Calculated properties

SevenNet-0 (machine-learned potential) gives cubic Ti3VC4 [#221] a volume of 9.9 Å³ per atom.
r²SCAN gives ZnSnO2 [Pm] a volume of 15.1 Å³ per atom.
GGA-PBE gives tetragonal Mg2ZrTiO6 [#87] a volume of 11.6 Å³ per atom.
GGA-PBE predicts that orthorhombic W3GeSi5 [#42] (-2% [001] uniaxial strain) has a volume of 13.8 Å³ per atom.
PET-MAD-S 1.6 (machine-learned potential) gives orthorhombic GeSi3C3Sn [#25] (-3% [100] uniaxial strain) a volume of 13.3 Å³ per atom.
PBE+D3(BJ) gives hexagonal AlB2N3 [#187] (under an applied pressure of 4 GPa) a volume of 9.5 Å³ per atom.
MACE-MPA-0 (machine-learned potential) gives rhombohedral Nb3CN2 [#155] a volume of 11.2 Å³ per atom.
GFN1-xTB (tight binding) predicts that tetragonal InGa2ScN4 [#111] (-1% [100] uniaxial strain) has a volume of 11.9 Å³ per atom.
r²SCAN+rVV10 gives Ni a volume of 10.4 Å³ per atom. Measurements on it find a volume of 10.94 Å³/atom (293 K, diffraction).
GGA-PBE gives tetragonal Cd6S3Se2Te [#123] (under an applied pressure of 6 GPa) a volume of 21.4 Å³ per atom.
GGA-PBE predicts that LiRh3 [Imm2] (+1.6% biaxial strain in the (100) plane) has a volume of 13.9 Å³ per atom.
GGA-PBE gives monoclinic MnSbS2Br [#12] (FM) a volume of 24.0 Å³ per atom. When MnSbS2Br (C2/m) is measured, the volume is 23.38 Å³/atom (diffraction).